{"compound": "Tl₃Al₂F₉·2H₂O", "space_group": "C2", "method": "DFT (r2SCAN)", "calculated minimum direct band gap [eV]": 5.40}
{"compound": "Rh₆Ti₂B", "space_group": "Fm3̄m", "method": "DFT (r2SCAN)", "enthalpy of formation [eV/atom]": -0.73}
{"compound": "EuSrSe₂", "space_group": "I4₁/amd", "method": "the Hubbard-I limit (on PBEsol, with multiplets scaled to measurement)", "valence state of the f-block ion (Hubbard-I limit)": 2}
{"compound": "HgSrO₂", "space_group": "R3̄m", "method": "DFT (r2SCAN)", "calculated minimum direct band gap [eV]": 3.30}
{"compound": "Ba2OSe", "space_group": "R-3m", "method": "r2SCAN+rVV10", "enthalpy of formation [eV/atom]": -2.49}
{"compound": "SnZnY", "space_group": "P6₃/mmc", "method": "DFT (r2SCAN)", "mean atomic volume [Å^3/atom]": 23.1}
{"compound": "Mn2FeMoO6", "space_group": "P1", "method": "r2SCAN+U", "highest magnetic moment on any atom [μB]": 4.12, "saturation magnetic polarisation J_s [T]": 0.00, "min(E_non-FM) − E_FM [meV per magnetic atom]": -27, "experiment": "Mn2FeMoO6 (R3): ordered moment 3.8 μB (for Mn, 10 K, powder neutron diffraction)"}
{"compound": "V₂Li₃O₅", "space_group": "P1̄", "method": "r2SCAN+U", "enthalpy of formation [eV/atom]": -2.46}
{"compound": "NaN3", "space_group": "C2/m", "method": "DFT (r2SCAN)", "enthalpy of formation [eV/atom]": -0.13, "experiment": "NaN3 (R-3m): formation enthalpy 21.71 kJ/mol (298 K)"}
{"compound": "Rb2CuNiCl6", "space_group": "Cmmm", "method": "r2SCAN+rVV10", "calculated minimum direct band gap [eV]": 0.40}
{"compound": "Cu₂UO₁₀P₂", "space_group": "C2/m", "method": "DFT (r2SCAN)", "mean atomic volume [Å^3/atom]": 13.1}
{"compound": "Tl₂CdTh", "space_group": "P4/mmm", "method": "DFT (r2SCAN)", "ρ_calc [g/cm3]": 11.61, "energy relative to the most stable decomposition products [meV/atom]": 0, "E_coh [eV/atom]": 3.01, "total density of states (TDOS) at E_F [per eV per atom]": 0.47}
{"compound": "shandite-type Tl₂Rh₃S₂", "method": "r2SCAN+rVV10", "calculated energy band gap [eV]": 0.00}
{"compound": "ScHgRbF₆", "space_group": "Pmmm", "method": "r2SCAN+rVV10", "ρ_calc [g/cm3]": 4.30, "energy relative to the most stable decomposition products [meV/atom]": 104, "E_coh [eV/atom]": 4.31}
{"compound": "MoF3", "space_group": "Fd-3m", "method": "r2SCAN+U", "enthalpy of formation [eV/atom]": -2.77}
{"compound": "MnLi₂Br₄", "space_group": "Cmmm", "method": "r2SCAN+U", "enthalpy of formation [eV/atom]": -1.54}
{"compound": "Sr2CoGaO5", "space_group": "P1", "method": "r2SCAN+U", "calculated minimum direct band gap [eV]": 0.66}
{"compound": "RhPbO₃", "space_group": "Fd3̄m", "system": "NSP calculation", "method": "DFT (r2SCAN)", "mean atomic volume [Å^3/atom]": 13.1}
{"compound": "VFeNiO₄", "space_group": "Imma", "method": "DFT (r2SCAN)", "ρ_calc [g/cm3]": 5.33, "E_coh [eV/atom]": 5.55}
{"compound": "CsAgB2Se4", "space_group": "Ima2", "method": "r2SCAN+rVV10", "enthalpy of formation [eV/atom]": -0.39}
{"compound": "RhK₄O₅", "space_group": "I4", "method": "DFT (r2SCAN)", "calculated minimum direct band gap [eV]": 1.15}
{"compound": "EuLiSb", "space_group": "P6₃/mmc", "method": "DFT (r2SCAN)", "enthalpy of formation [eV/atom]": -1.10}
{"compound": "Cr₂LaSi₂C", "space_group": "P4/mmm", "method": "DFT (r2SCAN)", "net magnetization [μB per atom]": 0.00}
{"compound": "Rb2KCuF6", "space_group": "Fm-3m", "method": "DFT (r2SCAN)", "ρ_calc [g/cm3]": 3.84, "E_coh [eV/atom]": 3.73}